Calculated properties

formula	symmetry	system	theory	atomic volume [Å³/atom]	experimental value
monoclinic CdCu$_2$SiSTe$_2$Se	No. 8	-	DFT-r2SCAN	24.2	-
cubic N$_2$H$_8$AtCl	No. 216	at a pressure of 6 GPa	BEEF-vdW	10.4	-
tetragonal ordered Cd$_{0.5}$Hg$_{0.5}$Se	No. 123	-	HSEsol	22.4	-
tetragonal Ba$_2$SH$_2$	No. 139	-	DFT (LDA)	21.1	-
monoclinic Bi$_3$Sr$_6$IBr$_2$	No. 12	+3% isotropic strain within the (001) plane	MACE-MPA-0 (machine-learned potential)	41.9	-
orthorhombic CoIrGeSi	No. 31	-	r2SCAN+rVV10	13.4	-
rhombohedral Li$_2$HfCl$_6$ (lithium hafnium chloride)	No. 148	-	HSE06+D3	23.0	-
trigonal GaCsAsH	No. 156	-	r2SCAN+D4	24.3	-
tetragonal ordered Mg$_{0.5}$Hg$_{0.5}$Se	No. 122	+2% axial strain in the [001] direction	PET-OMat-S (machine-learned potential)	28.9	-
tetragonal Zn$_4$Ca	No. 139	-	PBEsol+D3	17.4	-
trigonal Sn$_2$NiAuPd	No. 156	+1% isotropic strain within the (10$\bar{1}$0) plane	MACE-MPA-0 (machine-learned potential)	19.0	-
indium vanadate-III	-	+0.8% axial strain in the [100] direction	PET-OMat-S+D3(BJ) (machine-learned potential)	14.0	unstrained InVO4 (Cmcm): volume = 13.53 Å³/atom (diffraction)